DFT results

| Compound | Symmetry | System | Theory | Remark | Enthalpy of formation [eV/atom] | expt. |
|---|---|---|---|---|---|---|
| InB$_2$N$_2$P | P3m1 | - | MACE-MPA-0 (machine-learned potential) | doubtful: it relaxed to a cell whose proportions differ from the given one's by over 8% | -0.03 | - |
| tantalum monocarbide | P6$_3$mc | relaxed from P63mc polymorph 2 | PBE | doubtful: it includes the strain energy of another functional's geometry | -0.09 | TaC (phase not stated): formation enthalpy -144.1 kJ/mol (single crystal, 298.15 K, extrapolated to x = 1 from TaC_x data, oxygen bomb calorimetry) |
| SrPbNb2O6 | P4/mmm | - | r²SCAN | - | -2.68 | - |
| Pb$_4$As$_2$S$_5$Te$_2$ | R$\bar{3}$m | - | r2SCAN+rVV10 | - | -0.45 | - |
| NbHfSTe₃ | P3m1 | - | vdW-DF-cx | - | -0.79 | - |
| In7N5As2 | R3m | - | PBE | - | 0.08 | - |
| Na$_3$Ag$_2$F$_5$ | I4/mmm | - | PBEsol | - | -1.97 | - |
| CGeSi$_{14}$ | P$\bar{4}$2m | - | MACE-MPA-0 (machine-learned potential) | - | 0.10 | - |
| FePdB2 | Imma | - | PET-OMat-S (machine-learned potential) | - | -0.09 | - |
| Sr2TaSnO6 | C2/m | - | SevenNet-l3i5 (machine-learned potential) | - | -2.56 | - |
| bismuth selenide chloride | Pnma | - | MACE-MPA-0+D3(BJ) (machine-learned potential) | - | -0.81 | - |
| fluorite-type Al$_2$Cu | - | - | LDA | - | -0.23 | Al2Cu (θ, I4/mcm): formation enthalpy -40.2 kJ/mol |
| Hg$_4$Cr$_2$As$_3$I$_3$ | Pm | ferromagnetic configuration | SCAN | doubtful: it includes the strain energy of another functional's geometry | -0.16 | - |
| MnCoCl₂Br₂ | C2/m | - | rVV10 | not the ground state | -0.88 | - |
| Fe3Si3P | Pnma | - | PBE | - | -0.41 | - |
| HfTiO4 | I41/amd | - | MACE-MPA-0+D3(BJ) (machine-learned potential) | - | -3.40 | HfTiO4 (orthorhombic alpha-PbO2 type, disordered, Pbcn): formation enthalpy -2034 kJ/mol (powder, 298 K, oxide-melt solution calorimetry with tabulated oxide enthalpies) |
| Y2GeSiO7 | Cm | - | PBEsol | - | -3.02 | - |
| silver sulfoiodide | R32 | - | vdW-DF2 | - | -0.34 | - |
| ordered In$_{0.5}$Ga$_{0.5}$Se | I222 | - | BLYP | doubtful: it includes the strain energy of another functional's geometry | -0.42 | - |
| lead monoxide | Cmce | - | LDA | doubtful: it includes the strain energy of another functional's geometry | -1.17 | PbO (phase not stated): formation enthalpy -217.86 kJ/mol (298 K) |
| ordered Sn$_{1.5}$Si$_{1.5}$N$_4$ | R3 | - | PBEsol | - | -0.35 | - |
| Ru$_2$NiCu | R$\bar{3}$m | - | PBEsol | - | 0.23 | - |
| TaNbSe$_5$ | P2/m | - | LDA | doubtful: it includes the strain energy of another functional's geometry | -0.35 | - |
| K$_2$TaNbO$_6$ | P4/mmm | - | r²SCAN | doubtful: it includes the strain energy of another functional's geometry | -2.86 | - |